Computed values

Calculations on Ba3SrZn2W2O12 [R3m, no. 160] with r2SCAN+rVV10 yield a net moment of 0.00 μB per atom.
With the study of a defect (r2SCAN, against HSE06's band edges, with one trapped carrier's self-interaction removed), we obtain for Ga on C's site in Ag2Zn(CO3)2 [R-3] a defect's formation energy in mid-gap, under the growth that favours it of 2.55 eV.
Calculations on Bi2O2(SO3) [P1] with r2SCAN+rVV10 yield a density of 7.82 g/cm³, an energy above competing phases of 106 meV/atom and a cohesive energy of 4.18 eV/atom.
With r2SCAN+rVV10, without spin-orbit coupling, averaged at 300 K, over all directions, we obtain for Cs2MgFe(CN)6 [Fm-3m, no. 225] a mean hole mass of 3.11 mₑ.
With DFT-HSE06, we obtain for cotunnite-type SnCl2 a computed band gap of 3.91 eV. Measurements on it find a band gap of 3.9 eV (300 K, diffuse reflectance).
Calculations on Mg5GaSn [C2/m, no. 12] with DFT-r2SCAN yield a shear modulus of 28 GPa and a Young's modulus of 70 GPa.
Calculations on interstitial H in Ta3B2 [P4/mbm] with DFT-r2SCAN yield a binding energy of one added H atom of -0.16 eV, a volume that one added H atom takes up of 2.3 Å³ and a change of the cell's net moment with one H atom added of 0.00 μB.
With derived from HSE06, and from the study of doping limits (r2SCAN, against HSE06's band edges), we obtain for CuIn2AsTe2 [I-4m2, no. 119] a span between the two doping limits of 0.87 eV.
With r2SCAN with spin-orbit coupling, we obtain for rock-salt SnTe [Fm-3m, no. 225] an inversion energy by r2SCAN (negative if inverted) of -0.14 eV.
Calculations on DyTl3 [Pm-3m, no. 221] with DFT-r2SCAN yield a bulk modulus of 56 GPa.
Calculations on the (31-1) surface of Hf2Nb2C3 [C2/m, no. 12] with DFT-PBEsol yield a surface energy of 2.23 J/m².
With DFT-r2SCAN, we obtain for the (210) surface of HfZrN2 [P4/mmm, no. 123] a work function of 2.43 eV.
Calculations on orthorhombic LiMgN with TASK yield a computed excess of the least direct gap over the band gap in TASK of 0.00 eV.
With DFT-r2SCAN, we obtain for Rb4CuSi2O7 [P-1, no. 2] a computed band gap of 1.69 eV.
Calculations on In31AlO48 [R3, no. 146] with r2SCANh yield a net moment of 0.00 μB per atom.
With DFT-r2SCAN, we obtain for K3AsSe3 [P213] a density of 3.07 g/cm³, an energy above competing phases of -46 meV/atom and a cohesive energy of 2.94 eV/atom.